Simulation summary

| formula | space group | case | theory | remark | result | experiment |
|---|---|---|---|---|---|---|
| epsilon-In2S3 | - | +2.4% biaxial strain parallel to (0001) | MACE-MPA-0 (machine-learned potential) | without LO-TO splitting | ω_max(Γ) 293 cm⁻¹ | unstrained In2S3 (beta, I41/amd): highest zone-centre phonon 368 cm⁻¹ (300 K, Raman) |
| BaSrZr2O6 | Amm2, orthorhombic | -1.5% biaxial strain parallel to (100) | PBEsol | - | me* 0.48 m_e | - |
| Na2LaYO4 | C2/m, monoclinic | - | HSE06@PBE | - | theoretical lowest direct band-gap energy E_dir 5.696 eV | - |
| epsilon-Fe | - | +1.5% strain applied along the [11-20] axis | EAM (force field) | - | atomic volume 11.7 A^3/atom | unstrained Fe (Im-3m): volume 11.76 Å³/atom (298 K, diffraction) |
| CsBiO2 | P4mm, tetragonal | - | LDA | - | me* 2.54 m_e | - |
| GeSi3C3Sn | P3m1, trigonal | - | PET-OMat-S (machine-learned potential) | - | bulk elastic modulus 128 GPa | - |
| LaNi2B2C | I4/mmm, tetragonal | - | PBE | - | average DOS within approximately ±0.2 eV of the Fermi level 0.383 states/eV per atom | - |
| alpha-Ga4GeO8 | - | -1% biaxial strain parallel to (010) | PBEsol | - | directional harmonic mean hole mass ⟨1/mh*⟩⁻¹ 3.166 m_e; strain energy per atom 2.174 meV atom⁻¹; mean biaxial stress (tension positive) -2.932 GPa | - |
| alpha-PbO2 | Pbcn | -1% biaxial strain in the (100) plane | LDA | doubtful: it relaxed to a cell whose proportions differ from the given one's by over 8%; without LO-TO splitting | ω_max(Γ) 589 cm⁻¹ | unstrained PbO2 (P42/mnm): highest zone-centre phonon 653 cm⁻¹ (Raman) |
| ZrGeSiN4 | Cm | - | r2SCAN | - | theoretical band gap 0.60 eV | - |
| Ba3ZrTi2O9 | Pmm2, orthorhombic | at 10 gigapascals | HSEsol | - | theoretical lowest direct band-gap energy E_dir 3.762 eV | - |
| LiYS2 | R-3m, rhombohedral | - | PET-OMat-S (machine-learned potential) | - | C44 17.81 GPa; Poisson's ratio νH in the Hill approximation 0.261; vL (polycrystal) 5.097 km s⁻¹; transverse sound velocity vt of the polycrystalline aggregate 2.897 km s⁻¹; Debye temperature (elastic) 350.9 K | - |
| HfTaC2 | P4/mmm | - | PBEsol | - | unit-cell edge length a 3.196 Å; lattice constant c 4.509 Å; crystallographic density Dx 13.83 g/cm3; ⟨dNN⟩ 2.255 Å | Ta0.5Hf0.5C (alloy, rock salt, Fm-3m): density 13.6 g/cm³ (X-ray diffraction) |
| Ni2Ge | P6_3/mmc, hexagonal | - | PBE | - | atomic volume 12.0 A^3/atom | - |
| TaW2Mo3C6 | P3m1, trigonal | - | revTPSS | doubtful: it includes the strain energy of another functional's geometry | formation enthalpy -0.26 eV atom⁻¹ | - |
| ordered InTe0.5S0.5 | R-3m, rhombohedral | - | LDA | - | formation enthalpy -0.43 eV atom⁻¹ | - |
| Ruddlesden-Popper Ba2ZrO4 | I4/mmm, tetragonal | - | PBEsol | - | theoretical lowest direct band-gap energy E_dir 3.155 eV | - |
| SrPbNb2O6 | P4/mmm, tetragonal | - | MACE-MPA-0 (machine-learned potential) | - | VRH shear modulus G 57.12 GPa; Young's modulus (Voigt–Reuss–Hill average) 154.3 GPa; C11 306.2 GPa; C12 109.0 GPa; C13 110.4 GPa; C33 280.5 GPa | - |
| ordered Sn0.2Si0.8C | Cm, monoclinic | - | GFN1-xTB (tight binding) | - | atomic volume 11.6 A^3/atom | - |
| NaBiO2 | R-3m, rhombohedral | - | LDA | - | atomic volume 18.5 A^3/atom | NaBiO2 (C2/c): volume 15.60 Å³/atom (diffraction) |
| La2Ag3Au3Al4 | Amm2, orthorhombic | - | MACE-MPA-0 (machine-learned potential) | - | VRH shear modulus G 41.34 GPa; Young's modulus (Voigt–Reuss–Hill average) 107.2 GPa; Poisson's ratio νH in the Hill approximation 0.297; vL (polycrystal) 4.014 km s⁻¹; transverse sound velocity vt of the polycrystalline aggregate 2.157 km s⁻¹; Debye temperature (elastic) 263.1 K | - |
| NbMo3S8 | P-6m2, hexagonal | +1.5% biaxial strain parallel to (0001) | LDA | doubtful | average DOS within approximately ±0.4 eV of the Fermi level 0.192 states/eV per atom | - |
| ZnB12C2 | R-3m | - | PBEsol | - | atomic volume 7.7 A^3/atom | - |
| ordered AlSe0.5S0.5 | P3m1, trigonal | ε_biax = +4.5% in the (0001) plane, all other strains zero | PBE+D3(BJ) | - | directional harmonic mean hole mass ⟨1/mh*⟩⁻¹ 0.563 m_e; strain energy per atom 33.87 meV atom⁻¹; mean biaxial stress (tension positive) 4.833 GPa | - |